Simulation summary

[PET-OMAD-S (machine-learned potential)] La3Ir2PtSn3 (space group P-62m): elastic stiffness c44 = 42.76 GPa, Hill-averaged Poisson ratio = 0.338, isotropic aggregate V_P = 3.796 km/s, aggregate shear-wave velocity V_S = 1.876 km/s, Debye temperature from elastic constants = 221.6 K
[HSE06] Ba2 Bi1 O6 Ta1 (space group R-3), potassium on the bismuth site, 1 in 4 (remark: doubtful: the run may have ended in a false, metastable or unconverged electronic or spin state): calculated largest eigenvalue gap in the neighborhood of the Fermi level = 3.198 eV, calculated electronic gap between occupied and empty levels = 0.000 eV [measured: Ba2 Bi1 O6 Ta1 (R-3): band gap 3.2 eV (film, 40 nm, optical absorption)]
[HSE12] (101) zinc orthosilicate surface (space group I-42m), 4.0 Å film: calculated min. direct gap = 5.172 eV [measured: bulk Zn2SiO4 (willemite, R-3): band gap 5.4 eV]
[optB88-vdW] S2 Te3 Y6 Zn1 (space group C2/m), phosphorus on the tellurium site (site 1 of 2), 1 in 9: density of states within about 0.4 eV of the Fermi energy = 0.434 states/eV per atom
[rev-vdW-DF2] Ta3Nb2 (space group I4/mmm), Sc substituting for Ta (next to 4 Nb and 4 Ta), 1 in 15: density of states within about 0.4 eV of the Fermi energy = 1.389 states/eV per atom
[HSE06] Br5 In1 K4 (space group I4/m): calculated largest eigenvalue gap in the neighborhood of the Fermi level = 3.741 eV, calculated electronic gap between occupied and empty levels = 3.741 eV
[PBEsol] SrMg6Zn4 (space group P-6m2), neutral Mg interstitial, 33-atom cell, from the pure elements: formation enthalpy = 1.61 eV
[r2SCAN] Fe1 Mo1 V6 (space group Pm-3): density of states within about 0.4 eV of the Fermi energy = 1.033 states/eV per atom
[WC] (10-10) Ca2 Cu3 Zn1 surface (space group P6_3/mmc), 13.8 Å film: E_vac − E_F = 1.59 eV
[vdW-DF-cx] (100) Ru1 Sn2 surface (space group I4/mcm), 15.9 Å film: E_vac − E_F = 4.39 eV
[r²SCAN+rVV10] ZrTiSe4 (space group P2/m) (remark: doubtful: the average over energy may be far from the value at the Fermi level itself, and can even change the other way): density of states within about 0.4 eV of the Fermi energy = 0.185 states/eV per atom
[HSE12s] Cu1 Rb1 S3 U1 (space group Cmcm): largest local spin magnetic moment μ_spin = 1.874 μB